HSE predicts that In substituting for Ga (site 4 of 5) in Ga5AlNP5 (Pm) (1 in 10) (remark: doubtful: it includes the strain energy of another functional's geometry) has a substitution energy of 0.63 eV.
WC predicts that a (112̄0)-oriented Ti₃WRu₄ surface (R3̄m) (d_slab = 10.8 Å) has a density of states within about 0.2 eV of the Fermi level of 0.642 states/eV per atom.
GGA-PBEsol gives chromium replacing cobalt (Cr_Co) in C15 NbCo₂ (1 of 16 replaced) a substitution energy of 0.12 eV.
GGA-PBEsol gives a (010)-oriented ordered Hg₀.₂Zn₀.₈Se₀.₂Te₀.₈ surface (Cm) (d_slab = 6.4 Å) an ionization energy of 5.26 eV.
r2SCAN+SOC predicts that selenium replacing sulfur (Se_S) in Zr₂PS₂ (R3̄m) (1 of 14 replaced) has a density of states within about 0.4 eV of the Fermi level of 0.331 states/eV per atom.
HSE06+D3(BJ) gives Hf₂Pt₃Se₅Te₅ (P1) a density of states within about 0.4 eV of the Fermi level of 0.192 states/eV per atom.
HSE predicts that a (10-11) film of Sr4In2Ga (about 14 Å thick (on the ordered crystal's own axes), with La for the outermost Sr) has a work function of 2.95 eV.
vdW-DF2 gives BeMgGe₂N₄ (Ama2) (remark: doubtful: it includes the strain energy of another functional's geometry) an energy of formation of -0.44 eV/atom.
GAM gives ZnCu₂Al₂Te₆ (P1) (remark: doubtful: it includes the strain energy of another functional's geometry) an energy of formation of 0.06 eV/atom.
r²SCAN gives a neutral missing tin atom (V_Sn) (next to 1 Ni, 4 Pd and 4 Sn) in Pd₃NiSn₆ (P2₁/c) (simulation box of 40 atoms) a mean outward shift of the defect site's first shell of neighbours of 0.002 Å and a largest shift of a host atom of 0.969 Å.
SevenNet-l3i5 (machine-learned potential) gives RbLiSnF6 (P312) (remark: without LO-TO splitting) a top optical phonon of 513 cm-1.
HSE12s gives a (010)-oriented La₃Mn₂N₅ surface (Immm) (d_slab = 7.5 Å) (remark: not the ground state; doubtful: this k-mesh is coarse for a metal) a work function of 3.12 eV.
GGA-PBEsol predicts that V4AgGaC2 (P-6m2) has a bulk modulus of 184 GPa.
r²SCAN gives HfIrCoIn (F4̄3m) a density of states within about 0.2 eV of the Fermi level of 0.300 states/eV per atom, a mean Fermi velocity of 5.126 10⁵ m/s, a spin polarisation near the Fermi level of 77.83 % and a largest spin moment on one atom of 1.334 μB.
SevenNet-l3i5 (machine-learned potential) predicts that Al₄ZrTi₂O₁₂ (R3̄) has an elastic Debye temperature of 768.5 K.
PET-OMAD-S (machine-learned potential) gives TiRh₂Ge (I4/mmm) a bulk modulus of 204 GPa.
HSE gives a (111)-oriented ordered Mg₂Si₀.₂₅Sn₀.₇₅ surface (Pm3̄m) (d_slab = 7.7 Å) a theoretical smallest direct gap of 0.850 eV.
r²SCAN predicts that a neutral missing gallium atom (V_Ga) in W₂GaSi₃ (P4mm) (simulation box of 24 atoms) has a mean outward shift of the defect site's first shell of neighbours of -0.017 Å and a largest shift of a host atom of 0.104 Å.
HSE predicts that a (100)-oriented Li₂ZnSiS₄ surface (I4̄) (d_slab = 8.3 Å) has an electron affinity of 2.85 eV.
GGA-PBEsol gives ZrSnTe₄ (Imma) a volume of 31.1 Å³/atom.
r²SCAN predicts that a (010)-oriented Co₆Al₅Ge surface (Cmmm) (d_slab = 18.0 Å) has a density of states within about 0.2 eV of the Fermi level of 0.385 states/eV per atom, a spin polarisation near the Fermi level of 25.51 % and a largest spin moment on one atom of 1.123 μB.
GGA-PBEsol predicts that a (112̄0)-oriented KTbS₂ surface (R3̄m) (d_slab = 4.0 Å) (remark: doubtful: the run may have ended in a false, metastable or unconverged electronic or spin state) has a theoretical band gap of 0.00 eV.
HSE predicts that indium replacing copper (In_Cu) in triclinic cupric tungstate (1 of 4 replaced) (remark: not the ground state; doubtful) has a theoretical widest gap near the Fermi level of 0.859 eV. Measurements on CuWO4 (P-1) find an optical gap of 2.3 eV (from a fit that assumes an indirect gap, at room temperature, by optical absorption, on a single crystal).
r²SCAN predicts that a (001)-oriented Zr₃NbN₃ surface (Cmcm) (d_slab = 11.5 Å) has a mean distance to the nearest neighbour of 2.195 Å, a distance between the film's outermost nuclei of 9.401 Å and a shortest distance between two atoms of 2.120 Å.